Simulation summary

formula; symmetry; system; method; remark; result; experiment
monoclinic Ge5 S6 Tl2; P2₁, monoclinic; -; vdW-DF3-opt2; -; "calculated difference between the minimum direct gap and the fundamental band gap of the freestanding monolayer 0.00 eV; monolayer ionization potential 4.00 eV; work function difference ΔΦ between the two faces of a free-standing layer 0.00 eV; calculated ΔEg (free-standing 1L − bulk) 0.29 eV; isolated-layer net areal moment density m/A 0 μB per nm²"; -
rhombohedral Ru7 Ta1 Ti6; R-3, rhombohedral; -; r2SCAN meta-GGA; -; B0 236 GPa; -
orthorhombic O4 Sn1 Zr1; P2₁2₁2, orthorhombic; -; a learned potential, on slabs that it relaxed and DFT didn't; -; "average surface energy of the equilibrium crystal shape from slabs relaxed with a machine-learned potential rather than DFT 1.68 J/m²; relative area of the predominant {hkl} family on the equilibrium crystal shape (ECS), from MLIP-optimized slabs without DFT reoptimization 47 %; flatness of the equilibrium crystal shape from slabs relaxed with a machine-learning potential rather than DFT 1.1; Wulff shape elongation (MLIP-relaxed slabs, no DFT relaxation) 1.07; sphericity of the equilibrium crystal shape from slabs relaxed with a machine-learning potential rather than DFT 0.95"; -
InGa3Te4; I422; -; DFT (PBEsol); -; cell volume per atom 27.4 Å³/atom; -
monoclinic Ni1 Pt1 Si2; P2₁/m, monoclinic; (11-1) facet, slab: large; r2SCAN meta-GGA; -; r²SCAN adsorption energy of H₂O -0.57 eV; -
orthorhombic Cd1 Ge1 In3 N5; C222₁, orthorhombic; -; r2SCAN meta-GGA; -; calculated energy gap 0.18 eV; -
Y2V2Si3O12; I41/acd; ion: Cu, by: interstitial, directions: 1; r2SCAN+U+rVV10 (on a learned potential's structures, which DFT didn't relax again where its forces were small, with any size correction from that potential's own relaxations); here with no correction for the supercell's size; lowest energy barrier for long-range migration of interstitial Cu 4.06 eV; -
monoclinic Al1 Be1 Cu1 Mg1 S4; P2₁/c, monoclinic; -; r2SCAN meta-GGA; -; "modulus of rigidity 29 GPa; Young's modulus (Y) 76 GPa"; -
scheelite-type ScVO4; I41/a; ion: H, by: interstitial, directions: 1; r2SCAN (on a learned potential's structures, which DFT didn't relax again where its forces were small, with any size correction from that potential's own relaxations); -; lowest energy barrier for long-range migration of interstitial H 0.49 eV; -
monoclinic Hg1 Mg2 S5 Zn2; C2, monoclinic; P incorporated on the S sublattice (PS); the study of a defect (r2SCAN+rVV10, against HSE06's band edges, with one trapped carrier's self-interaction removed); -; defect formation energy at mid-gap under the most favorable growth conditions 2.00 eV; -
trigonal N6 Re10 Ti1 V1; P3m1, trigonal; neutral vacant N site (Va_N); r2SCAN meta-GGA; -; total magnetic moment change ΔM upon vacancy formation 0.00 μB; -
scheelite-type HfGeO₄; -; -; G0W0 from r2SCAN (with r2SCAN's spin-orbit coupling added); -; "smallest direct bandgap in single-shot GW (G₀W₀) with spin–orbit effects 7.03 eV; calculated offset of the smallest direct gap above the band gap in G0W0 with SOC 0.14 eV"; -
orthorhombic ordered Hf₁.₅Zr₀.₅O₃; Cmm2, orthorhombic; (110) facet; r2SCAN meta-GGA; -; E_surf 1.85 J/m²; -
hexagonal Br2 Sc1; P6₃/mmc, hexagonal; -; r2SCAN+D4; -; ΔHf -1.78 eV/atom; -
tetragonal Hf2 N3 Rb1; I4/mmm, tetragonal; -; r2SCAN meta-GGA; -; "modulus of rigidity 72 GPa; Young's modulus (Y) 187 GPa"; -
3R beta-In₂Se₃; -; -; HSE06 hybrid DFT; -; "calculated direct band gap 1.00 eV; calculated band gap in the presence of spin-orbit coupling 0.57 eV"; smallest direct gap 1.16 eV (β, in the basal plane, 300 K, E perpendicular to c, absorption), band gap 1.31 eV (β)
rhombohedral Ac3 Bi1 Se3; R3c, rhombohedral; -; r2SCAN meta-GGA; -; "modulus of rigidity 28 GPa; Young's modulus (Y) 72 GPa"; -
monoclinic Ba1 O9 Te3; P2₁/m, monoclinic; (101) facet; HSE06, as a correction to r2SCAN; -; "HSE06 E_vac − E_VBM at the most stable surface 5.61 eV; EA (HSE06) 2.25 eV"; -
rhombohedral C3 Hf2 Hg2 Zr2; R-3m, rhombohedral; -; r2SCAN meta-GGA; -; "mass per unit volume 11.27 g/cm^3; energy above the convex hull of competing phases -6 meV atom⁻¹; cohesion energy 6.16 eV/atom; density of states at the Fermi energy 0.28 per eV per atom"; -
monoclinic As1 Ge1 Pt2 Se2; P2₁, monoclinic; (001) facet; RPBE; -; "H adsorption energy (RPBE) -0.10 eV; S adsorption energy (RPBE) 0.74 eV; hydrogen adsorption energy minus sulfur adsorption energy calculated with the RPBE functional -0.85 eV"; -
tetragonal Au2 Cu1 Nb1 Se4; P-42m, tetragonal; -; r2SCAN+rVV10; -; magnetic moment per atom 0.00 μB/atom; -
MnP-type FeP; Pnma; -; r2SCAN meta-GGA; -; "maximum on-site magnetic moment 1.17 μB; magnetic polarization J 0.00 T; absolute DOS spin polarization at EF 0.00 %; energy advantage of parallel spin alignment over the best alternative arrangement -74 meV per magnetic atom"; ordered moment 0.4 μB (for Fe, roughly, by neutron diffraction)
tetragonal Mo4 Pd3; I4/mmm, tetragonal; spin polarisation off; r2SCAN meta-GGA; -; ΔHf 0.02 eV/atom; -
tetragonal Ba1 Fe1 O2; P4/mmm, tetragonal; -; r2SCAN+U; -; "maximum on-site magnetic moment 3.40 μB; magnetic polarization J 0.00 T; energy advantage of parallel spin alignment over the best alternative arrangement -104 meV per magnetic atom"; -
trigonal Cl2 N1 P1 Si2; P3, trigonal; -; HSE06 hybrid DFT; -; calculated direct band gap 3.73 eV; -
rhombohedral P3 Pb1; R-3m, rhombohedral; -; r2SCAN+rVV10; -; "weighted surface energy of the Wulff shape 0.44 J/m²; proportion of the equilibrium particle surface occupied by the dominant facet type 64 %; equilibrium crystal shape (ECS) flatness 1.37; elongation of the equilibrium crystal shape 1; Wulff crystal sphericity 0.87; formation energy at a particle size of 5 nm 0.091 eV/atom"; -
orthorhombic Ga1 O6 Y3; Cmc2₁, orthorhombic; -; HSE06 hybrid DFT; -; calculated energy gap 5.45 eV; band gap 5.49 eV (powder, UV-visible absorption)
monoclinic Cl1 Cu5 O4; P2₁/m, monoclinic; (001) facet; r2SCAN+U+rVV10; -; WF 5.76 eV; -
monoclinic K1 S9; C2/c, monoclinic; -; HSE06 hybrid DFT; -; calculated energy gap 2.75 eV; -
trigonal I9 K1 Rb2 Rh2; P-3m1, trigonal; -; vdW-DF-cx; -; cell volume per atom 37.2 Å³/atom; -
rhombohedral Fe1 O3 V1; R-3, rhombohedral; -; r2SCAN+U; -; B0 218 GPa; -
monoclinic Cr2 Hg1 O7; P2₁, monoclinic; -; r2SCAN+U; -; "mass per unit volume 3.96 g/cm^3; energy above the convex hull of competing phases 28 meV atom⁻¹"; -